DFT results

Calculations on the fcc Co(111) surface (4.0 Å film) with PBE (remark: doubtful: it includes the strain energy of another functional's geometry) yield a surface energy per unit area of 2.05 J/m^2. When Co (Fm-3m) is measured, the mean surface energy is 2.282 J/m² (high temperature, near melting point). With r2SCAN+D3(BJ), we obtain for the MgGeN2(11-20) surface (P3m1) (6.5 Å film) an electron affinity of 3.73 eV. With MS2, we obtain for AlTa3C2 MAX phase a density of states N(E) averaged over approximately EF ± 0.4 eV of 0.186 states/eV per atom. Calculations on In2CO (P3m1) with PBE yield an elastic stiffness coefficient c33 of 120.7 GPa and an elastic stiffness coefficient c44 of 37.75 GPa. With WC, we obtain for a two-dimensional (2D) nanosheet of GaSe an electron affinity of 4.01 eV. Calculations on the B_Ge defect (site 1 of 2) in Ge2InSbTe5 (P3m1) (1 in 8) with LDA yield a density of states N(E) averaged over approximately EF ± 0.4 eV of 0.307 states/eV per atom. Calculations on AgLi3Pt2H4 (C2) with PET-OMat-S (machine-learned potential) (remark: doubtful) yield a θD from the mean sound velocity of 239.8 K. With MACE-MPA-0 (machine-learned potential), we obtain for Ga3PAsSb (P3m1) an elastic stiffness coefficient c44 of 27.96 GPa. With PBEsol, we obtain for PdPt5Ge3 (Amm2) an average volume per atom of 15.2 Å3/atom. Calculations on In2Te5 (I4/m) with r2SCAN yield a calculated band-gap energy of 1.03 eV. Calculations on B3 AlP with PBEsol yield a unit-cell edge length a of 5.469 Å, a crystallographic density Dx of 2.353 g/cm³, a mean nearest-neighbour (NN) spacing of 2.368 Å and a shortest nearest-neighbor distance of 2.368 Å. When it is measured, a = 5.451 Å (sphalerite, 298 K) and the density is 2.4 g/cm³ (cubic, 300 K). Calculations on CdNa2SiO4 (C222_1) with r2SCAN yield a unit-cell edge length a of 7.831 Å, a unit-cell parameter b of 8.204 Å and a unit cell dimension c of 7.039 Å. With PBEsol, we obtain for the neutral O_i defect in CuBa2O2Cl (R-3m) (24-atom cell) a calculated max. energy gap near EF of 1.685 eV and a calculated electronic gap between occupied and empty levels of 0.438 eV. Calculations on the (0001) surface of Fe2O3 (R-3c) (8.9 Å film) with PBE (remark: doubtful) yield a density of states N(E) averaged over approximately EF ± 0.2 eV of 0.931 states/eV per atom and a spin polarization near the Fermi level of -61.11 %. Calculations on θ-CuAl2 with r2SCAN yield a unit-cell edge length a of 5.988 Å and a unit cell dimension c of 4.812 Å. As measured, it has a = 6.063, c = 4.872 Å (CuAl2 type (tI12)). With PBE, we obtain for the neutral v_Ta defect in AlTa (R-3m) (32-atom cell) a density of states N(E) averaged over approximately EF ± 0.4 eV of 0.697 states/eV per atom. With LDA, we obtain for a two-dimensional (2D) nanosheet of MoTaSe4 (Cm) (1 layer) (remark: doubtful: it includes the strain energy of another functional's geometry) a formation enthalpy of -0.66 eV atom⁻¹. Calculations on GaScO3 (R32) with r2SCAN yield an average volume per atom of 10.7 Å3/atom. With LDA, we obtain for the GaAuTe2(11-20) surface (P3m1) (4.4 Å film) a surface energy per unit area of 0.22 J/m^2. With LDA, we obtain for the Br_Te defect (site 5 of 7) in GeBi2Sb2Te7 (P3m1) (1 in 21) (remark: doubtful: it includes the strain energy of another functional's geometry) an energy of substitution of -0.38 eV. Calculations on α-cristobalite SiO2 (P41212) with HSE06 yield a calculated lowest direct band-gap energy E_dir of 7.248 eV. When SiO2 (P42/mnm) is measured, the optical gap is 8.75 eV (single crystal, 290 K, optical absorption threshold). With PBEsol+D3, we obtain for SiS2 (P2_1/c) a calculated band-gap energy of 2.79 eV. Calculations on Cd substituting for Sc (site 1 of 2) in Sc4AlInN6 (C2/m) (1 in 8) with r2SCAN+rVV10 yield a calculated max. energy gap near EF of 1.341 eV and a calculated electronic gap between occupied and empty levels of 0.028 eV. Calculations on cubic BAs (F-43m) with PET-OMAD-S (machine-learned potential) yield an average volume per atom of 13.6 Å3/atom. As measured, BAs (F-43m) has a volume of 13.63 Å³/atom (diffraction). With PBEsol, we obtain for the (10-11) surface of TiO2 (P6222) (7.8 Å film) an electron affinity of 4.50 eV. In experiments on TiO2 (rutile, P42/mnm), the electron affinity is 3.9 eV (approximate). Calculations on the Bi_Se defect (next to 1 Cd and 3 Hg) in HgCdSe2 (Pmn2_1) (6.25% Bi) with r2SCAN+D3(BJ) yield a calculated electronic gap between occupied and empty levels of 0.000 eV. With rVV10, we obtain for WMoTeS3 (P3m1) an average volume per atom of 20.3 Å3/atom. Calculations on the Se_S defect (next to 1 Cu) in CuSrOS (Pm) (1 in 8) with PET-OMat-S (machine-learned potential) yield an energy of substitution of 0.23 eV. With LDA, we obtain for a neutral V vacancy in MoVTe4 (P-6m2) (24-atom cell) a density of states N(E) averaged over approximately EF ± 0.4 eV of 0.442 states/eV per atom, a net magnetic moment of the simulation cell (spin only) of 0.000 Bohr magnetons and a largest local magnetic moment (spin contribution) of 0.000 Bohr magnetons. With PET-MAD-S 1.6 (machine-learned potential), we obtain for the neutral Si_W defect in WVGe2Si2 (Amm2) (36-atom cell, from the pure elements) a ΔEf of 3.65 eV. With PBE, we obtain for MgSiO3 (R32) (remark: doubtful) a harmonic mean of the directional hole effective masses of 2.662 m0. With GFN1-xTB (tight binding), we obtain for the neutral v_Se defect (site 1 of 4) in Mo3TaS4Se4 (P3m1) (36-atom cell) (remark: doubtful: it relaxed to a cell whose proportions differ from the given one's by over 8%) a density of states N(E) averaged over approximately EF ± 0.4 eV of 0.296 states/eV per atom.